r2SCAN+D3(BJ) gives a 2D sheet of gallium(II) sulfide (remark: without LO-TO splitting) an ω_max(Γ) of 377 cm⁻¹.

DFT-LDA gives cassiterite (tin dioxide) (remark: without LO-TO splitting) an ω_max(Γ) of 755 cm⁻¹. Experiment gives SnO2 (P42/mnm) a highest zone-centre phonon of 773 cm⁻¹ (rutile (cassiterite), Raman).

SevenNet-l3i5 (machine-learned potential) gives rock salt zirconium nitride (+4.5% biaxial strain in the (110) plane, other dimensions held) (remark: without LO-TO splitting) an ω_max(Γ) of 357 cm⁻¹.

PET-OMAD-S (machine-learned potential) predicts that Zr3Ni3Sb4 (#220) (at 7.5 GPa) (remark: without LO-TO splitting) has an ω_max(Γ) of 305 cm⁻¹.

SevenNet-0 (machine-learned potential) predicts that GeSi2N4 (#74) (remark: without LO-TO splitting) has an ω_max(Γ) of 896 cm⁻¹.

DFT (PBEsol) predicts that GeSi5N8 (Pm) (remark: without LO-TO splitting) has an ω_max(Γ) of 1032 cm⁻¹.

SevenNet-l3i5 (machine-learned potential) gives MgCdZn2O4 (#6) (remark: without LO-TO splitting) an ω_max(Γ) of 530 cm⁻¹.

PET-OMAD-S+D3(BJ) (machine-learned potential) predicts that wurtzite boron nitride (remark: without LO-TO splitting) has an ω_max(Γ) of 1139 cm⁻¹. In experiments on BN (hexagonal, AA' stacking, P63/mmc), the highest zone-centre phonon is 1367 cm⁻¹ (infrared spectroscopy).

SevenNet-0 (machine-learned potential) predicts that hexagonal tungsten mononitride (#187) (+1.6% uniaxial strain along [1-100]) (remark: without LO-TO splitting) has an ω_max(Γ) of 308 cm⁻¹.

DFT (PBE) predicts that a sheet of Tl2ClI (+6% biaxial strain in its plane) (remark: without LO-TO splitting) has an ω_max(Γ) of 156 cm⁻¹.

Stillinger-Weber (force field) predicts that Zn6SSe5 (#8) (remark: without LO-TO splitting) has an ω_max(Γ) of 432 cm⁻¹.

SevenNet-l3i5 (machine-learned potential) gives LaAu (#63) (at 0.5 GPa) (remark: without LO-TO splitting) an ω_max(Γ) of 104 cm⁻¹.

PET-OMat-S (machine-learned potential) gives Pb4CdSeTe4 (#160) (remark: without LO-TO splitting) an ω_max(Γ) of 132 cm⁻¹.

PBE+D3(BJ) predicts that In2NP (Pmn21) (remark: without LO-TO splitting) has an ω_max(Γ) of 499 cm⁻¹.

PBE+D3 predicts that Ga2PAs (#160) (on the lattice of In2PAs) (remark: without LO-TO splitting) has an ω_max(Γ) of 264 cm⁻¹.

DFT (PBEsol) predicts that a 2D sheet of Sb2SeTe2 (-3% biaxial strain in its plane) (remark: without LO-TO splitting) has an ω_max(Γ) of 201 cm⁻¹.

PET-OMAD-S (machine-learned potential) predicts that Ge2TiSiN4 (#82) (remark: without LO-TO splitting) has an ω_max(Γ) of 826 cm⁻¹.

PW91 gives InAlP2 (#115) (+0.8% biaxial strain in the (001) plane) (remark: without LO-TO splitting) an ω_max(Γ) of 402 cm⁻¹.

GFN1-xTB (tight binding) gives ZrSi5C6 (#156) (remark: without LO-TO splitting) an ω_max(Γ) of 833 cm⁻¹.

PET-OMAD-S (machine-learned potential) predicts that Sr2N (R-3m) (+2.4% uniaxial strain along [0001], other dimensions held) (remark: without LO-TO splitting) has an ω_max(Γ) of 347 cm⁻¹.

GFN1-xTB (tight binding) predicts that Hf2Ti5N7 (#71) (remark: without LO-TO splitting) has an ω_max(Γ) of 505 cm⁻¹.

MACE-MPA-0 (machine-learned potential) gives InGa2Al3As6 (#6) (remark: without LO-TO splitting) an ω_max(Γ) of 340 cm⁻¹.

DFT (PBE) predicts that GaSc2N3 (P3m1) (remark: without LO-TO splitting) has an ω_max(Γ) of 651 cm⁻¹.

DFT (PBE) gives ScGa2AlN4 (#156) (at 4 GPa) (remark: without LO-TO splitting) an ω_max(Γ) of 761 cm⁻¹.